Computed values

LiTiTe2 [P-3m1]; r2SCAN meta-GGA; cell volume per atom 23.9 Å3/atom
Ag$_2$CuSbTe$_4$ [I$\bar{4}$2m]; SevenNet-l3i5 (machine-learned potential); cell volume per atom 32.4 Å3/atom
NbIr [P4/mmm]; SevenNet-l3i5 (machine-learned potential); cell volume per atom 16.2 Å3/atom; vs expt.: volume 15.66 Å³/atom (diffraction)
AlIn$_2$N$_2$Sb [Cm]; HSE06 hybrid DFT; cell volume per atom 18.5 Å3/atom
UPtGa [P$\bar{6}$2m]; DFT-LDA; cell volume per atom 18.3 Å3/atom
VSe2 [Cmcm]; rVV10; cell volume per atom 21.1 Å3/atom
NbFe [Pm$\bar{3}$m]; r2SCAN meta-GGA; cell volume per atom 14.6 Å3/atom
CdSn$_3$At$_8$ [Pm]; rVV10; cell volume per atom 42.7 Å3/atom
Ti$_4$RhAg [P4/mmm]; r2SCAN+rVV10; cell volume per atom 16.1 Å3/atom
tetragonal BeAg2SnTe4 [I-42m]; r2SCAN meta-GGA; cell volume per atom 30.3 Å3/atom
In$_3$GaAs$_2$P$_2$ [Pmm2]; r2SCAN meta-GGA; cell volume per atom 25.6 Å3/atom
orthorhombic Ca2HFBrCl [I2_12_12_1]; SevenNet-0+D3(BJ) (machine-learned potential) (remark: doubtful: it relaxed to a cell whose proportions differ from the given one's by over 8%); cell volume per atom 17.8 Å3/atom
Zn$_5$CdB$_2$P$_2$O$_{14}$ [P1]; DFT (PBEsol); cell volume per atom 11.3 Å3/atom
BaCa$_2$Zn$_{11}$ [Immm]; DFT (PBEsol); cell volume per atom 18.4 Å3/atom
Rb$_2$AlInBi$_2$H$_2$ [Pm]; r2SCAN meta-GGA; cell volume per atom 29.7 Å3/atom
Al$_3$Ga$_2$P$_5$ [Imm2]; DFT (PBEsol); cell volume per atom 20.3 Å3/atom
La$_2$PdSn$_4$ [Pm]; MACE-MPA-0 (machine-learned potential); cell volume per atom 27.5 Å3/atom
BaPbTiNbO$_6$ [I4/mmm]; MACE-MPA-0 (machine-learned potential); cell volume per atom 13.6 Å3/atom
HfRhZn2 [Cmm2]; HSE12; cell volume per atom 16.1 Å3/atom
Na$_4$Br$_3$Cl [Pm$\bar{3}$m]; DFT-LDA; cell volume per atom 23.7 Å3/atom
TiAu2Ga [P4/mmm]; MACE-MPA-0 (machine-learned potential); cell volume per atom 17.1 Å3/atom
Ca$_2$Mg$_3$Ir [P6$_3$/mmc]; r2SCAN+D3(BJ); cell volume per atom 22.7 Å3/atom
In$_3$Sn [Pm$\bar{3}$m]; PET-OMat-S (machine-learned potential); cell volume per atom 27.7 Å3/atom
Sc6O5 [C2/m]; SevenNet-l3i5 (machine-learned potential); cell volume per atom 12.3 Å3/atom
La$_2$Lu$_2$Te$_2$SeS [P2/m]; SOGGA; cell volume per atom 26.1 Å3/atom
HfZr$_3$O$_8$ [I$\bar{4}$2m]; DFT (PBEsol); cell volume per atom 11.0 Å3/atom
TiMoN [I4$_1$md]; SevenNet-0 (machine-learned potential); cell volume per atom 12.5 Å3/atom
Al2Ga4Te3S3 [Cm]; rev-vdW-DF2; cell volume per atom 25.7 Å3/atom
CoPd$_2$Ge$_7$Sb [P1]; DFT (PBEsol); cell volume per atom 17.9 Å3/atom
TiSnTe$_4$ [Cmc2$_1$]; r2SCAN+rVV10; cell volume per atom 30.4 Å3/atom
zinc-blende GeC; LAK; cell volume per atom 12.4 Å3/atom
ZrPt$_7$Si$_2$ [I4/mmm]; DFT (PBEsol); cell volume per atom 15.5 Å3/atom